DFT results

With DFT-r2SCAN, we obtain for xanthoconite silver thioarsenite (uniaxially strained by -3% along [001]) an electron effective mass of 0.97 electron masses. Calculations on trigonal InGaPSb in P3m1, trigonal with PBE+D2 yield a density of states within about 0.2 eV of the Fermi level of 0.165 states/eV per atom and a mean Fermi velocity of 3.397 10⁵ m/s. With DFT-PBE, we obtain for wurtzite cadmium telluride (uniaxially strained by +1.5% along [1-100]) a lowest optical phonon at the zone centre (negative if imaginary) of 27.27 cm⁻¹. With non-SCC DFTB (tight binding), we obtain for alpha-quartz SiO2 in P3221 (+1% biaxial strain in the (0001) plane) (remark: without LO-TO splitting) a highest zone-center phonon of 1183 cm⁻¹. Measurements on unstrained SiO2 (P3221) find a highest zone-centre phonon of 1157 cm⁻¹ (1.5 K, infrared reflectivity fit). With DFT-PBE, we obtain for trigonal TaNb₂C₃ in P-3m1, trigonal a volume of 11.2 Å³ per atom. Calculations on cubic tin monosulfide in Fm-3m, cubic (with the lattice vectors of PbS) with DFT-PBE yield a longitudinal speed of sound in a polycrystal of 4.005 km/s, a transverse speed of sound in a polycrystal of 2.409 km/s and an elastic Debye temperature of 264.5 K. Experiment gives unstrained SnS (Pnma) a longitudinal speed of sound of 3715 m/s (ultrasonic pulse echo), a transverse speed of sound of 1701 m/s (ultrasonic pulse echo) and a Debye temperature of 190 K (effective lattice temperature seen by Sn, high-temperature region, 119Sn Mössbauer recoil-free fraction). With DFT-PBEsol, we obtain for orthorhombic Ti₂SiGe in Pmmm, orthorhombic (remark: doubtful: it includes the strain energy of another functional's geometry) a formation energy of -0.56 eV per atom. Calculations on zinc-blende cadmium sulfide with PBE+D3(BJ) yield a volume of 25.2 Å³ per atom. When it is measured, the volume is 24.81 Å³/atom (diffraction).